{"compound": "Cl1 Cs1 F1 K1", "space_group": "P4/mmm", "method": "PET-MAD-S 1.6 (machine-learned potential)", "elastic stiffness constant C44 [GPa]": 5.62, "Hill-averaged Poisson ratio": 0.292, "longitudinal sound speed in the polycrystalline material [km s⁻¹]": 3.272, "transverse wave speed c_T in a polycrystalline solid [km s⁻¹]": 1.773, "Debye temperature (elastic) [K]": 183.9}
{"compound": "Ge1 Pt1 Zr1", "space_group": "P4̄3m", "method": "vdW-DF", "calculated E_g [eV]": 0.00}
{"compound": "ordered Mg₀.₇₅Zn₀.₂₅O", "space_group": "Pmm2", "method": "SevenNet-l3i5 (machine-learned potential)", "E_f [eV/atom]": -2.34}
{"compound": "CuPt-ordered InAlP2", "space_group": "R3m", "method": "DFT (PBEsol)", "calculated minimum direct band gap [eV]": 1.544, "experiment": "Al0.5In0.5P (alloy, F-43m): smallest direct gap = 2.69 eV (film, 5 K)"}
{"compound": "NbW2MoSe8", "space_group": "Imm2", "system": "+1.5% biaxial strain in the (010) plane", "method": "PBE+D3(BJ)", "remark": "doubtful", "electronic DOS in a window of about ±0.4 eV centered on the Fermi energy [states/eV per atom]": 0.273}
{"compound": "O8 Sn7 Zn1", "space_group": "I4mm", "method": "MACE-MPA-0+D3(BJ) (machine-learned potential)", "bulk elastic modulus [GPa]": 56}
{"compound": "Al2 Mn1 Ni3", "space_group": "P4/mmm", "system": "[100] axis strained uniaxially by -1.5%", "method": "DFT (PBEsol)", "electronic DOS in a window of about ±0.2 eV centered on the Fermi energy [states/eV per atom]": 0.541, "spin polarisation near the Fermi level [%]": -19.85, "maximum local spin moment [Bohr magnetons]": 3.409, "elastic strain energy [meV per atom]": 0.659, "σ_uniaxial (tensile > 0) [GPa]": -1.260}
{"compound": "ordered TiSi₀.₇₅Ge₀.₂₅", "space_group": "P2/m", "method": "SevenNet-l3i5 (machine-learned potential)", "remark": "doubtful", "bulk elastic modulus [GPa]": 110}
{"compound": "Mo2 Ta2 W1", "space_group": "Fmmm", "system": "[001] axis strained uniaxially by -1.6%", "method": "DFT (PBE)", "calculated E_g [eV]": 0.00}
{"compound": "ordered Sn₀.₅Ge₀.₅O", "space_group": "P4/nmm", "system": "biaxial ε_∥ = -0.75%, (001) plane", "method": "DFT-LDA", "calculated minimum direct band gap [eV]": 1.937}
{"compound": "O6 Pb1 Sn1 Sr2", "space_group": "Fm3̄m", "method": "r2SCAN meta-GGA", "E_f [eV/atom]": -2.16}
{"compound": "hP12-WB₂", "space_group": "P6₃/mmc", "method": "DFT (PBE)", "a-axis length [Å]": 3.019, "unit-cell edge length c [Å]": 14.03, "mass per unit volume [g cm⁻³]": 12.32, "mean nearest-neighbour (NN) spacing [Å]": 1.942, "experiment": "a = 2.984, c = 13.886 Å (polycrystal, powder XRD); WB2 (phase not stated): density = 13 g/cm³"}
{"compound": "ordered W₀.₅Mo₀.₅O₃", "space_group": "Fm3̄m", "system": "biaxial ε_∥ = -1.2%, (001) plane", "method": "PET-OMAD-S (machine-learned potential)", "atomic volume [A^3/atom]": 13.4}
{"compound": "Al5 In2", "space_group": "C2/m", "method": "DFT-LDA", "atomic volume [A^3/atom]": 18.8}
{"compound": "ZrAlN", "space_group": "P31m", "method": "MACE-MPA-0 (machine-learned potential)", "elastic stiffness constant C44 [GPa]": 40.46}
{"compound": "K1 O6 Sn2 Y1", "space_group": "Amm2", "system": "pressure: 5 GPa", "method": "r2SCAN meta-GGA", "hole effective mass m_h* harmonically averaged over directions [m_0]": 1.581}
{"compound": "Gd1 K1 O2", "space_group": "R3̄m", "method": "DFT (PBEsol)", "maximum local spin moment [Bohr magnetons]": 6.772}
{"compound": "Cd3 O7 Zn4", "space_group": "Imm2", "method": "r2SCAN meta-GGA", "atomic volume [A^3/atom]": 13.6}
{"compound": "Pd2 Si1", "space_group": "I4/mmm", "method": "PET-OMat-S (machine-learned potential)", "remark": "doubtful", "elastic stiffness constant C44 [GPa]": 40.75, "Hill-averaged Poisson ratio": 0.397, "longitudinal sound speed in the polycrystalline material [km s⁻¹]": 4.876, "transverse wave speed c_T in a polycrystalline solid [km s⁻¹]": 2.016, "Debye temperature (elastic) [K]": 271.5, "experiment": "Pd2 Si1 (P-62m): Debye temperature = 337 K (calorimetric, low-temperature specific heat)"}
{"compound": "Pt6 Si5", "space_group": "P2₁/m", "method": "r2SCAN meta-GGA", "a-axis length [Å]": 6.182, "b-axis lattice constant [Å]": 3.529, "unit-cell edge length c [Å]": 15.48, "mass per unit volume [g cm⁻³]": 12.92, "mean nearest-neighbour (NN) spacing [Å]": 2.399, "∠(a, c) of the conventional cell [°]": 93.44, "experiment": "density = 13.373 g/cm³ (X-ray)"}
{"compound": "rock-salt ScN", "space_group": "Fm-3m", "method": "DFT-LDA", "bulk elastic modulus [GPa]": 221, "experiment": "bulk modulus = 221 GPa (powder, synchrotron XRD in a diamond anvil cell to 53.9 GPa)"}
{"compound": "ordered Cd₀.₆Zn₀.₄Se", "space_group": "R3m", "system": "biaxial ε_∥ = +1%, (112̄0) plane", "method": "r2SCAN meta-GGA", "calculated minimum direct band gap [eV]": 1.020, "experiment": "Cd0.6Zn0.4Se (alloy, hexagonal wurtzite, P63mc): band gap = 2.2 eV (film, 300 K, optical transmission)"}
{"compound": "Ga1 Hf2 Zr3", "space_group": "P6̄m2", "method": "rSCAN", "electronic DOS in a window of about ±0.2 eV centered on the Fermi energy [states/eV per atom]": 0.757}
{"compound": "Bi1 Nb1 Se4", "space_group": "Cmmm", "method": "DFT (PBEsol)", "N(E_F) [states/eV per atom]": 0.267}
{"compound": "rutile SnO₂", "space_group": "P4₂/mnm", "system": "biaxial ε_∥ = +3%, (001) plane", "method": "DFT (PBE)", "remark": "without LO-TO splitting", "ω_max(Γ) [cm⁻¹]": 637, "experiment": "unstrained SnO2 (rutile, P42/mnm): highest zone-centre phonon = 779.2 cm⁻¹ (powder, Raman)"}
{"compound": "L12-ordered AgAu₃", "system": "biaxial ε_∥ = +1.5%, (001) plane", "method": "DFT (PBE)", "calculated E_g [eV]": 0.00}
{"compound": "ordered Hf₀.₅Zr₀.₅Si", "space_group": "P2₁/c", "system": "[001] axis strained uniaxially by +3%", "method": "DFT (PBEsol)", "atomic volume [A^3/atom]": 17.2}
{"compound": "O10 Ta3 V1", "space_group": "Pm", "system": "pressure: 6 GPa", "method": "DFT (PBEsol)", "hole effective mass m_h* harmonically averaged over directions [m_0]": 1.878}
{"compound": "TaNb5P6", "space_group": "Imm2", "system": "-2.4% biaxial strain in the (010) plane", "method": "DFT-LDA", "calculated E_g [eV]": 0.00}
{"compound": "Au2BiSbS4", "space_group": "Cc", "system": "+1.5% uniaxial strain along [001]", "method": "HSE06 hybrid DFT", "remark": "doubtful: the cell may not be fully relaxed", "calculated E_g [eV]": 2.03}
{"compound": "Co5 Cu3 Fe2", "space_group": "P3m1", "method": "DFT (PBEsol)", "atomic volume [A^3/atom]": 10.8}
{"compound": "ordered ZnS₀.₅Se₀.₅", "space_group": "R3m", "method": "DFT (PBE)", "lowest ω_opt(Γ) (< 0 if imaginary) [cm⁻¹]": 61.83, "average electronic part of the relative permittivity": 6.632}